vdW-DF-cx run on NbSbHS₂ (P-6m2, No. 187) finished: magnetic moment per atom = 0.00 μ_B/atom
r²SCAN run on MgCuGe (F-43m, No. 216) finished: mass per unit volume = 5.25 g/cm³, energy relative to competing phases = 56 meV/atom, cohesive energy of the solid = 3.30 eV atom⁻¹, DOS at the Fermi level = 0.34 per eV per atom
r²SCAN+rVV10 run on BaAg₂As₂ (I4/mmm, No. 139) finished: mass per unit volume = 7.23 g/cm³, energy relative to competing phases = 15 meV/atom, cohesive energy of the solid = 3.52 eV atom⁻¹, DOS at the Fermi level = 0.33 per eV per atom
r²SCAN run on CaAgAsO₄ (Cmcm, No. 63) finished: electronic contribution to the dielectric constant from r2SCAN = 3.50
r²SCAN+rVV10 run on LaMo₆Se₈ (R-3, No. 148) finished: mass per unit volume = 7.13 g/cm³, energy relative to competing phases = -12 meV/atom, cohesive energy of the solid = 5.02 eV atom⁻¹, DOS at the Fermi level = 0.60 per eV per atom
HSE06 run on Na2TiMoO6 (R-3) finished: computed band gap = 4.65 eV
r²SCAN run on Nb₆AlTe (Pm-3, No. 200) finished: Allen-Dynes logarithmic average frequency ωln calculated with the r2SCAN functional = 18.6 meV, intrinsic London penetration depth calculated with r²SCAN = 106 nm, ξ_clean (r²SCAN) = 4 nm, relative width of the superconducting gap distribution on the Fermi surface (r2SCAN functional) = 33 %, r2SCAN-calculated λ × mean-squared phonon energy = 613 meV²
r²SCAN run on D022 NbGa₃ finished: electron-phonon-coupling-weighted log-average phonon energy = 18.8 meV, r2SCAN-calculated λ × mean-squared phonon energy = 48 meV²
vdW-DF3-opt2 run on NbTeSe (C2/m, No. 12) finished: formation energy per atom = -0.64 eV atom⁻¹
r²SCAN run on ZrAu₂Zn (Fm-3m, No. 225) finished: formation energy per atom = -0.51 eV atom⁻¹
LDA run on YMgAl (P-62m, No. 189) finished: formation energy per atom = -0.34 eV atom⁻¹
r²SCAN run on ScZrFe₄Si₄ (P4/mmm, No. 123) finished: computed band gap = 0.00 eV
PBE run on V2B3 (Cmcm), compare: mixture finished: V_atom (PBE) = 8.32 Å³/atom, formation energy (DFT-PBE) = -0.806 eV atom⁻¹; vs measured: volume = 8.41 Å³/atom (diffraction), formation enthalpy = -345.18 kJ/mol (298 K)
vdW-DF3-opt2 run on chlorine nitrate (P2₁, No. 4) finished: mass per unit volume = 2.00 g/cm³
linear response in PBEsol run on ordered Ba₀.₅Sr₀.₅ (Pm-3m, No. 221) finished: electron-phonon coupling parameter λel-ph = 0.20
r²SCAN+rVV10 run on Sr2CaICl5 (Pca21) finished: mass per unit volume = 3.31 g/cm³, energy relative to competing phases = 36 meV/atom, cohesive energy of the solid = 4.27 eV atom⁻¹
PBE run on TcSn₂ (I4/mcm, No. 140) finished: mass per unit volume = 9.12 g/cm³, energy relative to competing phases = -12 meV/atom, cohesive energy of the solid = 4.43 eV atom⁻¹, DOS at the Fermi level = 0.61 per eV per atom
PBEsol run on LaRh₃B₂ (P6/mmm, No. 191) finished: electron-phonon-coupling-weighted log-average phonon energy = 15.8 meV, clean-limit London penetration depth = 51 nm, superconducting coherence length in the clean limit = 79 nm, Fermi-surface variation of the superconducting energy gap Δ = 79 %, λ⟨ω²⟩ = 526 meV²
a learned potential, at 300 K with vibrations, on a structure that the potential relaxed and DFT didn't run on Ni₃Ga₄ (Cmmm, No. 65) finished: vibrationally corrected equilibrium volume at room temperature (machine learning interatomic potential) = 13.37 Å³/atom; vs measured: Ni3Ga4 (Ia-3d): volume = 13.27 Å³/atom (diffraction)
r²SCAN run on ZrCrSi (Pnma) finished: magnetic moment per atom = 0.00 μ_B/atom
HSE06 run on Sc₃Ga₅O₁₂ (Ia-3d, No. 230) finished: computed minimum direct band gap = 5.45 eV
isotropic Eliashberg theory in PBEsol run on half-Heusler ZrRuSb finished: isotropic Eliashberg Tc = 5.8 K
r²SCAN run on TlPb₅S₆ (C2/m, No. 12) finished: mass per unit volume = 7.51 g/cm³, energy relative to competing phases = 22 meV/atom, cohesive energy of the solid = 3.41 eV atom⁻¹, DOS at the Fermi level = 0.30 per eV per atom
r²SCAN, of the electrons alone run on Hf₂N₂Se (Immm, No. 71) finished: index of refraction (n) = 2.737, Δn = 0.459
r²SCAN run on ordered PtCd₀.₅Zn₀.₅ (P4/mmm, No. 123) finished: r2SCAN electron-phonon resistivity at room temperature in the lowest-resistivity direction = 2.74 micro-ohm cm, ρ_max/ρ_min over crystal directions in r2SCAN = 1.43, phonon-limited electrical resistivity at 77 K from the Ziman formula = 0.68 micro-ohm cm, phonon-limited temperature coefficient of resistivity α (r2SCAN, 300 K) = 0.347 % per K, r2SCAN Drude scattering time τ at room temperature = 27.7 fs, Drude plasma frequency calculated with r2SCAN = 7.18 eV
an independent-particle absorption spectrum (r²SCAN+rVV10, shifted to HSE06's gap) run on K5CuAs2 (P63/mmc) finished: photovoltaic efficiency limit for an absorber thickness of 50 nm = 8.9 %, birefringence at 589 nm = 1.161, index of refraction at 589 nm = 3.13, computed absorption onset relative to the band gap = 0.65 eV
r²SCAN+rVV10 run on GeSe (Cmc21) finished: mass per unit volume = 5.51 g/cm³, energy relative to competing phases = 62 meV/atom, cohesive energy of the solid = 3.56 eV atom⁻¹; vs measured: GeSe (Pnma): cohesive energy = 642 kJ/mol (heats of formation); GeSe (orthorhombic, Pnma): density = 5.529 g/cm³
PBEsol run on LaCuAl4Si2 (P4/mmm) finished: electron-phonon-coupling-weighted log-average phonon energy = 16.4 meV, clean-limit London penetration depth = 57 nm, superconducting coherence length in the clean limit = 201 nm, Fermi-surface variation of the superconducting energy gap Δ = 48 %, λ⟨ω²⟩ = 344 meV²
r²SCAN run on YbNiIn₄ (Cmcm, No. 63) finished: V/N = 21.9 Å³/atom; vs measured: volume = 22.15 Å³/atom (diffraction)
r²SCAN run on MgN₂ (I4/mmm, No. 139) (remark: the magnetic order is undecided) finished: magnetic moment per atom = 0.26 μ_B/atom
full matrix elements in PBEsol, on HSE06's bands run on KMgP (P4/nmm, No. 129), carriers: electrons finished: μe from full e–ph matrix elements = 210 cm²/(V s)
r²SCAN run on rutile GeO2 (P42/mnm) finished: static dielectric constant κ = 13.2; vs measured: static permittivity = 14.5 (single crystal, in the basal plane, infrared reflectance)